Eu2BN2I in R-3m by r2SCAN → volume 22.3 Å³ per atom
Eu3B2N4 in Immm by r2SCAN → volume 14.8 Å³ per atom
Pr5Th3S6 in R-3m, no spin by r²SCAN+rVV10 → volume 26.6 Å³ per atom
Co5O8 in Cmc2_1 by r²SCAN+U → volume 9.3 Å³ per atom
lanthanum monoxide in R-3m by PBE → volume 24.9 Å³ per atom
GdV2Fe4Ga6 in Immm by r2SCAN → volume 15.0 Å³ per atom
Na3Cu8Se8 in P4/mmm by r²SCAN+rVV10 → volume 20.1 Å³ per atom
RbZn4InSb4 in I4 by r2SCAN → volume 26.5 Å³ per atom
potassium metaniobate in Ima2 by r2SCAN → volume 14.9 Å³ per atom [measured: KNbO3 (P4mm): volume 12.98 Å³/atom (diffraction)]
tellurium(IV) oxide in P2_12_12_1 by r²SCAN+D4 → volume 15.4 Å³ per atom [measured: volume 15.23 Å³/atom (diffraction)]
BaSc2ZrTe6 in P312 by r²SCAN+rVV10 → volume 36.8 Å³ per atom
BaPd3Si2 in Imma by r2SCAN → volume 18.4 Å³ per atom